{"formula": "HfZrO4", "sg": "P-4m2", "case": "-1.6% biaxial strain in the (110) plane", "xc": "PBEsol", "V/N [A^3/atom]": 11}
{"formula": "TiTaNbC3", "sg": "P-3m1", "case": "at 2 GPa", "xc": "PBEsol", "V/N [A^3/atom]": 11}
{"formula": "NiPtFe2", "sg": "P2/m", "case": "-1.5% (001) biaxial strain", "xc": "PBE", "V/N [A^3/atom]": 12}
{"formula": "Se", "sg": "P3121", "lab value": "volume 26.10 Å³/atom (diffraction)", "xc": "PBE+D3(BJ)", "V/N [A^3/atom]": 24}
{"formula": "Fe2Th", "sg": "Fd-3m", "lab value": "Fe2Th (I4/mmm): volume 26.69 Å³/atom (diffraction)", "xc": "PBEsol", "V/N [A^3/atom]": 16}
{"formula": "Au2Lu", "sg": "I4/mmm", "xc": "PBE", "V/N [A^3/atom]": 20}
{"formula": "magnesium plumbide", "sg": "Fm-3m", "lab value": "volume 26.62 Å³/atom (diffraction)", "xc": "r²SCAN", "V/N [A^3/atom]": 27}
{"formula": "ordered Ge1.5Si1.5N4", "sg": "R3", "xc": "PBE", "V/N [A^3/atom]": 11}
{"formula": "Al4PAsSb2", "sg": "P3m1", "xc": "PBE", "V/N [A^3/atom]": 26}
{"formula": "ordered Ta0.2Nb0.8N", "sg": "P-6m2", "xc": "PET-OMat-S (machine-learned potential)", "V/N [A^3/atom]": 11}
{"formula": "aluminum antimonide", "lab value": "volume 28.86 Å³/atom (diffraction)", "xc": "r2SCAN+D3(BJ)", "V/N [A^3/atom]": 29}
{"formula": "TiWO4", "sg": "Cmmm", "case": "uniaxial [010] strain of +3%", "xc": "PET-MAD-S 1.6 (machine-learned potential)", "V/N [A^3/atom]": 11}
{"formula": "CsCNS", "sg": "Pnma", "case": "+0.5% (001) biaxial strain", "lab value": "unstrained CsCNS (Pnma): volume 26.31 Å³/atom (diffraction)", "xc": "PBEsol", "V/N [A^3/atom]": 26}
{"formula": "Zn4MgS4Se", "sg": "R3m", "xc": "MACE-MPA-0 (machine-learned potential)", "V/N [A^3/atom]": 22}
{"formula": "TaVSe4", "sg": "Cmmm", "case": "uniaxial [001] strain of +1.5%", "xc": "CHGNet 0.3.0 (machine-learned potential)", "V/N [A^3/atom]": 23}
{"formula": "CrMo3N4", "sg": "P-3m1", "case": "uniaxial [1-100] strain of +1.6%", "xc": "MACE-MPA-0 (machine-learned potential)", "V/N [A^3/atom]": 10}